Computed values

At the DFT-r2SCAN level, Rh substituting for Ag in chalcopyrite AgInS2 [I-42d] (25% Rh) shows a net spin magnetization integrated over the cell of 2.042 μB and a maximum site-projected spin moment of 1.363 μB.
At the DFT-HSE06 level, Rb$_{4}$KH$_{5}$(11-20) surface [No. 166] (d$_{slab}$ = 8.3 Å) shows an electron affinity χ of 0.71 eV.
According to HSEsol, Sr2Ca2SiGe3N4 [Pm] has a calculated band gap of 0.00 eV.
At the DFT-HSE06 level, Te$_\text{V}$ in lutetium orthovanadate [No. 15] (substitution level 1/4) shows a calculated largest gap near E$_{F}$ of 1.895 eV, a calculated highest occupied to lowest unoccupied eigenvalue gap of 1.514 eV, a net spin magnetization integrated over the cell of 1 μB and a maximum site-projected spin moment of 0.217 μB. When undoped LuVO4 (I41/amd) is measured, the band gap is 3.79 eV (normal-incidence reflectance maximum).
According to HSE12, neutral Va$_\text{Ag}$ in Ag$_{2}$Cu$_{3}$ [No. 84] (simulation box of 30 atoms) has a density of electronic states g(E) within roughly 0.4 eV on either side of the Fermi level of 0.224 states/eV per atom.
According to DFT-PBEsol, aluminum oxide [No. 36] has a V/N of 13.3 A^3/atom. Experiment gives Al2O3 (R-3c) a volume of 8.47 Å³/atom (diffraction).
According to r2SCAN+rVV10, Rh substituting for V in Ba3V2O8 [R-3m] (1 in 4) has a calculated highest occupied to lowest unoccupied eigenvalue gap of 1.206 eV.
According to DFT-HSE06, TaPtAl [No. 216] has a calculated largest gap near E$_{F}$ of 1.214 eV and a calculated highest occupied to lowest unoccupied eigenvalue gap of 1.214 eV.
According to HSE03, ZrPo [No. 194] (remark: doubtful) has a Fermi velocity averaged over the Fermi surface of 4.294 10⁵ m/s.
At the optB88-vdW level, TiTaO$_{4}$ [No. 13] shows a V/N of 11.3 A^3/atom.
According to rMS-RPBEl, Ge$_{2}$C(110) surface [No. 141] (d$_{slab}$ = 14.7 Å) has a work function φ of 4.90 eV.
At the WC level, Ca$_\text{Cu}$ in chalcopyrite copper indium sulfide [No. 122] (substitution level 1/8) shows a substitution energy E$_{sub}$ of -1.92 eV.
At the MACE-MPA-0 (machine-learned potential) level, Ba$_{4}$ZrTa$_{2}$RuO$_{12}$ [No. 166] shows a ΔH$_{f}$ of -2.92 eV atom⁻¹.
At the r2SCAN+rVV10 level, La$_{2}$Ni$_{2}$In [No. 127] shows a density of electronic states g(E) within roughly 0.2 eV on either side of the Fermi level of 0.663 states/eV per atom.
At the r2SCAN+SOC level, Pd$_{8}$GaTe$_{2}$(100) surface [No. 2] (d$_{slab}$ = 8.1 Å) (remark: doubtful: the cells may differ in a second way, such as a distortion that only some of them made, so their differences needn't come from the stated change) shows a work function φ of 4.74 eV.
At the optPBE-vdW level, Zr$_{3}$Ru$_{2}$NiGa$_{3}$(10-10) surface [No. 189] (d$_{slab}$ = 6.1 Å) shows a work function φ of 3.87 eV.
According to r2SCAN+SOC, Ag$_{2}$SnSSe$_{2}$ [No. 8] has a calculated largest gap near E$_{F}$ of 0.265 eV and a calculated highest occupied to lowest unoccupied eigenvalue gap of 0.265 eV.
According to DFT-r2SCAN, the (11-20) surface of Rb2NaRhBr6 [P-3m1] (11.0 Å film) has an ionization energy of 6.04 eV.
At the DFT-r2SCAN level, Cs$_{2}$KRbTeSe$_{5}$ [No. 8] shows an electron effective mass of 0.55 m_0.
According to DFT-PBEsol, V$_{6}$Mo [No. 148] has a V/N of 13.3 A^3/atom.
According to BLYP, Sr$_{2}$Sc$_{2}$O$_{5}$ [No. 12] has an electron effective mass of 0.96 m_0.
At the PET-OMat-S (machine-learned potential) level, PuGa$_{2}$ [No. 227] shows a Poisson's ratio ν$_{H}$ in the Hill approximation of 0.272, a polycrystalline longitudinal sound velocity of 3.143 km/s, a polycrystalline shear wave velocity of 1.759 km/s and a Debye temperature (elastic) of 216.8 K.
At the DFT-r2SCAN level, Ti3Ta3Ge4 [C2] shows an a of 9.564 angstrom, a unit-cell edge length b of 9.639 angstrom and a unit-cell parameter c of 3.497 angstrom.
According to DFT-HSE06, Ti$_{6}$TaIn$_{5}$ [No. 65] has a density of electronic states g(E) within roughly 0.4 eV on either side of the Fermi level of 0.636 states/eV per atom.
At the rev-vdW-DF2 level, TiMo$_{2}$TaSi$_{4}$ [No. 25] shows a density of electronic states g(E) within roughly 0.4 eV on either side of the Fermi level of 0.504 states/eV per atom.
According to revTPSS, neutral Va$_\text{Fe}$ in BaFe$_{2}$Al$_{9}$ [No. 191] (24-atom cell, μ$_{i}$ = μ$_{i}$(pure element)) (remark: doubtful: it includes the strain energy of another functional's geometry) has a defect formation enthalpy ΔH$_{f}$ of 1.35 eV.
According to DFT-r2SCAN, a neutral N interstitial in Hf2Te3 [R-3] (30-atom cell) has a density of electronic states g(E) within roughly 0.4 eV on either side of the Fermi level of 0.405 states/eV per atom.
According to DFT-PBEsol, a neutral Y-on-Mg antisite in Mg3Y3PtGa2 [P31m] (27-atom cell, from the pure elements) has a defect formation enthalpy ΔH$_{f}$ of 0.21 eV.
At the DFT-HSE06 level, ThAu2Si2 [I4/mmm] shows a calculated band gap of 0.00 eV.
At the DFT-r2SCAN level, N$_\text{S}$ (site 1 of 5) in HgZn$_{6}$S$_{5}$Se$_{2}$ [No. 8] (substitution level 1/15) shows a calculated largest gap near E$_{F}$ of 1.081 eV and a calculated highest occupied to lowest unoccupied eigenvalue gap of 0.000 eV.
According to DFT-r2SCAN, VNbO$_{4}$ [No. 12] has a net magnetization of 0.33 μ_B/atom.
At the DFT-HSE06 level, Bi$_{2}$SSe$_{2}$(010) surface [No. 62] (d$_{slab}$ = 6.1 Å) shows a mean distance to the closest neighbouring atom of 2.611 angstrom, a separation of the film's two opposite outermost atomic planes of 4.536 angstrom and a shortest interatomic contact of 2.524 angstrom.